Calculations on Hg at the Au position (Hg_Au) in hexagonal Mg3Au [P63/mmc] (1 in 8) with DFT-PBE yield a substitution energy of 0.98 eV. With DFT-r2SCAN, we obtain for a neutral As vacancy (V_As) in niccolite (NiAs) (32-atom cell) a density of states within about 0.4 eV of the Fermi level of 0.562 states/eV per atom. With DFT-PBE, we obtain for a (010)-oriented orthorhombic PtPdSi2 surface [Pmc21] (18.2 Å film) a mean distance to the nearest neighbour of 2.425 Å, a distance between the film's outermost nuclei of 16.98 Å and a shortest distance between two atoms of 2.381 Å. With PET-OMat-S (machine-learned potential), we obtain for a (111)-oriented diamond cubic Si surface [Fd-3m] (18.9 Å film, hydrogen-capped) a surface energy relative to the bulk and H2 molecules of 0.061 J/m². With DFT-PBEsol, we obtain for a (110)-oriented TiO2-B surface (7.1 Å film) a mean distance to the nearest neighbour of 1.822 Å, a distance between the film's outermost nuclei of 6.298 Å and a shortest distance between two atoms of 1.756 Å. Calculations on a (0001)-oriented hexagonal NbGe2 surface [P6222] (6.8 Å film) with CHGNet 0.3.0 (machine-learned potential) yield a surface energy of 0.72 J/m². With DFT-PBE, we obtain for trigonal Nb2Mn [P-3m1] a bulk modulus of 191 GPa. With DFT-r2SCAN, we obtain for a neutral O vacancy (V_O) (site 2 of 4) in monoclinic LiNiP2O7 [C2] (33-atom cell) a density of states within about 0.4 eV of the Fermi level of 0.166 states/eV per atom, a spin polarisation near the Fermi level of -32.24 %, a net spin moment of the cell of 5 μB and a largest spin moment on one atom of 1.681 μB. Calculations on karrooite (MgTi2O5) [Cmcm] with SevenNet-l3i5 (machine-learned potential) yield a formation energy of -3.00 eV per atom. Experiment gives it a formation enthalpy of -2508 kJ/mol (powder, 298 K, quoted from thermochemical tables). Calculations on a 2D form of monoclinic ordered Hf0.6Zr0.4S2 [C2/m] (1 layer) with vdW-DF-C09 (remark: doubtful: it includes the strain energy of another functional's geometry) yield a formation energy of -1.74 eV per atom. Calculations on a 2D form of trigonal ordered AlSe0.5S0.5 [P-3m1] (3 layers) with DFT-r2SCAN yield an electron affinity of 4.11 eV. With MACE-MPA-0 (machine-learned potential), we obtain for Ge at the N position (Ge_N) (next to 3 Al and 1 In) in monoclinic ScInAl2N4 [Pm] (1 in 16) a substitution energy of 3.93 eV. Calculations on rhombohedral CsKGe2I6 [R3m] with DFT-PBEsol (remark: doubtful) yield a mean electronic relative permittivity of 8.951 and a long-wavelength refractive index (mean over directions) of 2.992. With DFT-PBEsol, we obtain for Cl at the N position (Cl_N) in osbornite (TiN) (1 in 16) a substitution energy of 4.01 eV. Calculations on Zn5S3Te2 [C2] with HSE06@PBE yield a calculated band gap of 2.54 eV. With DFT-r2SCAN, we obtain for a (111)-oriented fcc Cu surface (6.2 Å film) (remark: doubtful) a density of states within about 0.2 eV of the Fermi level of 0.333 states/eV per atom. Calculations on Hg at the Ga position (Hg_Ga) in rhombohedral La2GaAlO6 [R-3] (1 in 4) with vdW-DF-C09 yield a net spin moment of the cell of 1 μB and a largest spin moment on one atom of 0.162 μB. With rev-vdW-DF2, we obtain for a (110)-oriented orthorhombic Ti2CuAl surface [Pmmm] (4.6 Å film) a work function of 4.58 eV. With DFT-PBEsol, we obtain for a 2D form of SiGe3H a lattice constant a of 3.960 Å, a lattice constant b of 6.848 Å and a height between the outermost atoms of 13.64 Å. Calculations on monoclinic Sr2Pb2BiAs2Cl3 [Cm] with DFT-PBE yield a formation energy of -1.07 eV per atom. With DFT-PBE, we obtain for tetragonal HgTeWO6 [P-421m] a lattice constant a of 5.360 Å and a lattice constant c of 9.545 Å. Calculations on a neutral Se vacancy (site 2 of 3) in Mo4S3Se3Te2 [Pm] (24-atom cell, from the pure elements) with PBE+D3(BJ) yield a formation energy of 3.14 eV. With DFT-PBE, we obtain for a neutral Nb vacancy in YNbO4 [P21] (24-atom cell, from the pure elements) (remark: doubtful: it includes the strain energy of another functional's geometry) a formation energy of 15.02 eV. With DFT-PBEsol, we obtain for a (100)-oriented tetragonal Zr3Ga2 surface [P4/mbm] (7.3 Å film) a work function of 3.78 eV. With r2SCAN+D3(BJ), we obtain for a neutral Hf-on-Nb antisite (site 1 of 2) in Hf2ZrNb2S10 [P1] (30-atom cell) a density of states within about 0.4 eV of the Fermi level of 0.233 states/eV per atom. With rVV10, we obtain for Fe substituting for W (site 2 of 4) in W4Se5Te3 [Pm] (1 in 8) a net spin moment of the cell of 2 μB and a largest spin moment on one atom of 2.028 μB. Calculations on a (11-20)-oriented trigonal Hf2P2S surface [P-3m1] (7.5 Å film) with DFT-HSE06 (remark: doubtful: the step to a band edge, which was taken from another method's bands, may not hold here) yield a calculated band gap of 0.00 eV. With DFT-r2SCAN, we obtain for Ta at the vanadium position (Ta_V) in orthorhombic NbVN2 [Pmm2] (1 in 8) a density of states within about 0.4 eV of the Fermi level of 0.138 states/eV per atom. With DFT-PBEsol, we obtain for a (001)-oriented orthorhombic Sc2AlN3 surface [Immm] (18.3 Å film) an electron affinity of 2.80 eV. With DFT (LDA), we obtain for a (100)-oriented θ-Al2O3 surface [C2/m] (11.5 Å film) (remark: doubtful: it includes the strain energy of another functional's geometry) a surface energy of 0.93 J/m². Experimentally, Al2O3 (phase not stated) has a mean surface energy of 0.905 J/m² (polycrystal). Calculations on monoclinic Ba2Sc4HfZrO12 [Pm] with DFT-PBEsol yield a density of 6.068 g/cm³, a mean distance to the nearest neighbour of 2.127 Å, a lattice constant a of 5.404 Å, a lattice constant b of 8.202 Å, a lattice constant c of 5.657 Å and a β of the conventional cell of 90.09 °. Calculations on the (111) surface of Mg3P2 [Pn-3m] (7.0 Å film) with PBE0@PBE yield a calculated smallest direct gap of 2.792 eV. Measurements on bulk Mg3P2 (Ia-3) find a band gap of 1.6 eV (approximate value).